Simulation summary

Within HSE06@PBE, a (100)-oriented surface of rutile GeO₂ [P4₂/mnm, no. 136] (11.2 Å thick) is found to have an E_vac − E_VBM of 9.71 eV. Within r2SCAN meta-GGA, InAlN2 [R3m] is found to have a lattice parameter a of 3.302 Å, a c of 16.43 Å, a D_calc of 5.454 g cm⁻³, an avg. NN distance r_NN of 1.949 Å and a smallest interatomic separation of 1.854 Å. Within MACE-MPA-0 (machine-learned potential), NaGaGe2O6 [C2/c] is found to have a cell volume per atom of 12.0 A^3/atom. Measurements on NaGaGe2O6 (C2/c) find a volume of 11.46 Å³/atom (293 K, diffraction). Within HSE06@PBE, a nanosheet of Ga₄Se₃S [Cm, no. 8] (2-layer slab) (remark: doubtful) is found to have an E_vac − E_VBM of 5.90 eV. A (112̄0)-oriented surface of GaInSb₂ [P3m1, no. 156] (8.9 Å thick) was studied in HSE06 hybrid DFT, where its E_vac − E_VBM equals 5.11 eV. Within GGA-PBEsol, GaBP₂ [P4̄m2, no. 115] is found to have a cell volume per atom of 15.5 A^3/atom. Within SevenNet-l3i5 (machine-learned potential), a (112̄0)-oriented surface of ferroelectric NbLiO₃ (10.1 Å thick) is found to have a surface energy per unit area of 0.91 J m⁻². Bi_Mg in Zn₂CdMgS₄ [Amm2, no. 38] (1/4 substitution) was studied in GGA-PBEsol (remark: doubtful: the moment doesn't fit the electron count, so bands are partly filled on this k-mesh), where its net spin magnetic moment per cell equals 0.889 μ_B and its largest atomic spin magnetic moment equals 0.191 μ_B. Cu_Ni (site 2 of 3) in Al₂Ni₃Ti₃ [Pm, no. 6] (x_Cu = 16.7%) was studied in GGA-PBEsol, where its lattice parameter a equals 5.127 Å, its length of lattice vector b equals 4.180 Å, its c equals 5.305 Å, its average distance from the dopant site to its 14 nearest neighbors equals 2.784 Å and its ΔV/V (per-atom volumes) equals 1.232 %. Within GGA-PBE, a (100)-oriented surface of PtNi [C2/m, no. 12] (4.4 Å thick) is found to have a work function Φ of 5.34 eV. Within GGA-PBEsol, a (112̄0)-oriented surface of Zn₂Hg₃SeTe₄ [R3m, no. 160] (8.8 Å thick) is found to have an avg. NN distance r_NN of 2.620 Å, a film thickness (nucleus to nucleus) of 7.554 Å and a smallest interatomic separation of 2.413 Å. Within DFT-LDA, a nanosheet of HgMgI₄ [P2₁/m, no. 11] (1-layer-thick film) is found to have an electron band mass of 0.54 mₑ. A nanosheet of InS [P6̄m2, no. 187] (4-layer slab) was studied in PBE+D3(BJ), where its CBM depth below vacuum equals 4.81 eV. Within DFT-LDA, Co₂Mn [P3̄m1, no. 164] is found to have an average DOS within approximately ±0.2 eV of the Fermi level of 1.475 states/eV per atom and a ⟨v_F⟩ of 2.975 10⁵ m/s. Within PBE+D3(BJ), GaAuS₂ [R3m, no. 160] is found to have a computed E_g of 0.00 eV. Within HSE06@PBE, CdZrO3 [R3c] is found to have a computed E_g of 4.16 eV.